{"formula": "AlIn4P2Sb3", "sg": "C2", "xc": "DFT (PBEsol)", "volume [Å³ per atom]": 23.3}
{"formula": "BiIn2S4", "sg": "Imma", "case": "+3% uniaxial strain along [010]", "xc": "DFT (PBEsol)", "volume [Å³ per atom]": 25.5}
{"formula": "hexagonal yttria", "sg": "P-3m1", "xc": "DFT (PBEsol)", "volume [Å³ per atom]": 13.2, "experiment": "Y2O3 (Ia-3): volume = 14.89 Å³/atom (diffraction)"}
{"formula": "Ti4B2SnPb", "sg": "P2/m", "xc": "HSE06 hybrid DFT", "volume [Å³ per atom]": 16.2}
{"formula": "InLaS2", "sg": "R-3m", "case": "-3% biaxial strain in the (0001) plane", "xc": "r2SCAN meta-GGA", "volume [Å³ per atom]": 28.0}
{"formula": "Sc2TiO5", "sg": "Cmcm", "case": "+0.8% biaxial strain in the (001) plane", "xc": "r2SCAN meta-GGA", "volume [Å³ per atom]": 12.7}
{"formula": "tetrafluorosilane", "sg": "C2/c", "xc": "PET-MAD-S 1.6+D3(BJ) (machine-learned potential)", "volume [Å³ per atom]": 14.2, "experiment": "SiF4 (I-43m): volume = 15.83 Å³/atom (diffraction)"}
{"formula": "Al4Co3Rh", "sg": "P4/mmm", "case": "+1.5% uniaxial strain along [001]", "xc": "MACE-MPA-0 (machine-learned potential)", "volume [Å³ per atom]": 12.2}